Ga2S5 (C2/m) | rev-vdW-DF2 | volume 21.4 Å³/atom
CuInSiTe4 (I-4) | r²SCAN | volume 31.7 Å³/atom
Ca3Ge4Rh4 (I-43m) | r²SCAN | volume 19.6 Å³/atom
Sb2Se2S (R-3m) | r²SCAN+D4 | volume 26.4 Å³/atom
O5PaSb (C2/c) | HSE | volume 14.0 Å³/atom
La2O4Sr (Fd-3m) | HSE | volume 19.5 Å³/atom
Rb3ScV2O8 (P-3m1) | r²SCAN | volume 16.4 Å³/atom
X2-lutetium orthosilicate (C2/c) | r²SCAN | volume 12.8 Å³/atom; vs experiment: volume 12.84 Å³/atom (293 K, diffraction)
AuPS4 (P-1) | rev-vdW-DF2 | volume 25.4 Å³/atom; vs experiment: volume 26.50 Å³/atom (diffraction)
Al2CoMn (P4/mmm) | r²SCAN | volume 12.4 Å³/atom
N2OZr6 (Pnnm) | r²SCAN | volume 16.1 Å³/atom
Ag2AsKO4 (I-42m) | r²SCAN | volume 15.3 Å³/atom; vs experiment: volume 15.42 Å³/atom (293 K, diffraction)
SiS (silicon monosulfide) (Cmc21) | r²SCAN+D4 | volume 22.3 Å³/atom
CaK2O6P2 (C2/m) | r²SCAN | volume 14.8 Å³/atom
AsPtSr (P213) | r²SCAN+rVV10 | volume 23.6 Å³/atom
LiPd7 (Fm-3m) | r²SCAN | volume 14.6 Å³/atom
low-temperature tetragonal CoLa2O4 | r²SCAN | volume 13.8 Å³/atom; vs experiment: CoLa2O4 (Cmce): volume 13.50 Å³/atom (diffraction)
alpha-potassium nitrate (Pnma) | r²SCANh | volume 15.5 Å³/atom; vs experiment: volume 15.96 Å³/atom (298 K, diffraction)
TbVO3 (Pnma) | r²SCAN+U | volume 11.3 Å³/atom
MnNi7 (Fm-3m) | r²SCAN | volume 10.8 Å³/atom
Mg2N3Nb (C2/m) | r²SCAN | volume 10.4 Å³/atom
Hf2ZrN4 (Cmcm) | r²SCAN | volume 12.0 Å³/atom
BCd2CuSe4 (I-4) | HSE | volume 22.3 Å³/atom
B4GdRh4 (P42/nmc) | r²SCAN | volume 11.7 Å³/atom